DFT results

## 2H-MoSSe
r²SCAN+D3(BJ) results
theoretical Eg: 0.91 eV
experiment: MoSSe (P3m1): optical gap = 1.68 eV (film, 1 layer, photoluminescence)

## 3C-SiC (F-43m), +1% biaxial strain parallel to (001)
PBEsol+D3 results
theoretical minimum direct band gap: 4.412 eV
experiment: unstrained SiC (cubic, F-43m): smallest direct gap = 6.0 eV (300 K)

## Ga2ScBN4 (P-6m2)
rev-vdW-DF2 results
D(E) averaged from about 0.2 eV below to about 0.2 eV above EF: 0.202 states/eV per atom

## beta-brass (CuZn) (Pm-3m)
DFT (PBEsol) results
D(E) averaged from about 0.2 eV below to about 0.2 eV above EF: 0.244 states/eV per atom
isotropic shear modulus μ (Hill approximation): 40.63 GPa
Hill-averaged Young's modulus: 111.3 GPa
C11: 152.7 GPa
C12: 137.3 GPa
C44: 101.5 GPa
experiment: shear modulus = 36.9 GPa (298 K, Hill average of single-crystal elastic constants, ultrasonic), C11 = 129.1 GPa (single crystal), C12 = 109.6 GPa (0 K, ultrasonic pulse-echo down to 4.2 K), C44 = 82.4 GPa (bcc, single crystal, ordered); CuZn (bcc): Young's modulus = 98.067 GPa (polycrystal)

## CoRu3Ni2Si3 (P3m1), on the lattice of CoPt3Ni2Si3
DFT (PBE) results
mean nearest-neighbour distance: 2.401 angstrom
mean distance d_avg of the 7 nearest atoms from the Ru site: 2.514 angstrom

## CsCl-type PdAl
DFT (PBEsol) results
volume per atom: 14.1 Å³ per atom

## Y5Pb3 (P63/mcm), (10-10) in-plane biaxial strain of +3%, no out-of-plane cell relaxation
PET-OMAD-S (machine-learned potential) results
total energy per atom referenced to zero strain: 19.48 meV per atom
⟨σ∥⟩ (tension positive): 3.410 GPa

## YSc2F9 (Cmmm)
DFT (PBEsol) results
volume per atom: 17.6 Å³ per atom

## ordered Ru2Ge0.5Si0.5 (P-6m2)
DFT (PBEsol) results
volume per atom: 13.4 Å³ per atom

## NaYSeTe (R3m)
DFT (PBE) results
density: 4.571 g/cc
mean nearest-neighbour distance: 2.996 angstrom
unit-cell parameter a: 4.275 angstrom
c lattice constant: 21.92 angstrom
mean distance d_avg of the 6 nearest atoms from the Y site: 2.990 angstrom

## ordered Sc0.5In0.5N (P4/mmm), ε_[110] = +1%, uniaxial
PET-MAD-S 1.6 (machine-learned potential) results
volume per atom: 12.0 Å³ per atom

## La2CoAlO6 (P4/mmm)
DFT (PBE) results
remark: doubtful
D(E) averaged from about 0.2 eV below to about 0.2 eV above EF: 0.196 states/eV per atom

## SnBiSbS4, 2D form
PBE+D3(BJ) results
theoretical minimum direct band gap: 0.885 eV

## ordered Ge0.25Si0.75O2 (C2), ε_[010] = +1.6%, uniaxial
r2SCAN meta-GGA results
unit-cell parameter a: 7.051 angstrom
b-axis length: 7.164 angstrom
c lattice constant: 6.936 angstrom
density: 2.700 g/cc
mean nearest-neighbour distance: 1.626 angstrom
minimum distance from O to its nearest neighbors: 1.611 angstrom

## Hf3S4Se2 (P-3m1), shear strain of +1.5% between the [0001] and [1-100] directions
PBE+D3(BJ) results
mean nearest-neighbour distance: 2.583 angstrom
minimum distance from Se to its nearest neighbors: 2.652 angstrom
distance from Se to its farthest first-shell neighbor: 2.654 angstrom

## ordered Sn0.5Ge0.5S (Pmn21)
vdW-DF results
volume per atom: 26.7 Å³ per atom